Simulation summary

(11-20)-oriented Ga3P2As surface (P3m1, no. 156), 5.8 Å film by PET-OMat-S (machine-learned potential) -> surface formation energy 0.69 J m⁻²
(110)-oriented zinc-blende CdS surface (F-43m, no. 216), 14.4 Å film by GGA-PBEsol -> average nearest-neighbor distance ⟨dNN⟩ 2.493 Å, vertical distance between the film's topmost and bottommost nuclei 12.71 Å, minimum atomic pair distance r_min 2.451 Å
HfZrTi4N6 (P-1, no. 2), neutral vacancy on the titanium sublattice (V_Ti) (site 1 of 2), 24-atom cell by r²SCAN -> average DOS within approximately ±0.4 eV of the Fermi level 0.335 states/eV per atom
CaHF (F-43m), (110) surface, 5.7 Å film by GGA-PBEsol -> ionization potential 4.59 eV
InGaO3 (R-3) by GW (G0W0 from PBE) -> theoretical band-gap energy 3.07 eV [observed: InGaO3 (β-Ga2O3 type, C2/m): band gap = 3.3 eV (approximate)]
Cs3ScV2O8 (P-3m1, no. 164), neutral vacancy on the oxygen sublattice (v_O) (4-fold site), 28-atom cell by r²SCAN0 -> theoretical widest gap in the density of states around EF 2.778 eV, theoretical gap between the highest occupied and lowest unoccupied levels 2.389 eV
TaNb3CN3 (P4mm, no. 99), tungsten substituting for tantalum (W_Ta), 1 in 4 by DFT-LDA -> a 3.070 Å, c-axis lattice parameter 8.868 Å, doped-site bond distance d_avg, averaged over the 6 nearest neighbours 2.177 Å, volumetric strain based on volume per atom -0.330 %
Co, thin film exposing the (110) face, about 8 Å thick, with Ni for the outermost Co by GGA-PBE -> average nearest-neighbor distance ⟨dNN⟩ 2.415 Å, thickness between the outermost atoms 6.047 Å, distance from a substituent to the closest unsubstituted atom of the slab 2.403 Å
ordered PtPdTe3.5S0.5 (P3m1, no. 156), far pair by GGA-PBEsol -> average DOS within approximately ±0.4 eV of the Fermi level 0.437 states/eV per atom, E_int of the pair (< 0 for attraction) -0.114 eV
ordered Ta0.5Nb0.5Ru3 (C2/m, no. 12) by DFT-LDA -> average DOS within approximately ±0.4 eV of the Fermi level 1.001 states/eV per atom
(100)-oriented alpha-CuV2O6 surface, 13.3 Å film by DFT-LDA (remark: doubtful) -> total magnetic moment per atom 0.04 μB/atom
(010)-oriented Mg2SnS3 surface (Immm, no. 71), 13.7 Å film by GGA-PBEsol -> surface formation energy 0.26 J m⁻²
(010)-oriented Ag2CuSn surface (P2_1/m, no. 11), 9.1 Å film by GGA-PBEsol -> average nearest-neighbor distance ⟨dNN⟩ 2.718 Å, vertical distance between the film's topmost and bottommost nuclei 7.106 Å, minimum atomic pair distance r_min 2.639 Å
L12 Ti3Al (Pm-3m) by EAM (force field) -> V/N 17.1 A^3/atom [observed: Ti3Al (P63/mmc): volume = 16.72 Å³/atom (300 K, diffraction)]
Cu2Cd3Sn3O8 (C2, no. 5), neutral vacancy on the oxygen sublattice (V_O) (next to 1 Cu and 1 Sn), 32-atom cell, from the pure elements by vdW-DF-cx (remark: doubtful: it includes the strain energy of another functional's geometry) -> formation energy E_f 2.92 eV
InGa2AlAs4 (R3m), (11-20) surface, 4.1 Å film by GGA-PBE -> surface formation energy 0.42 J m⁻²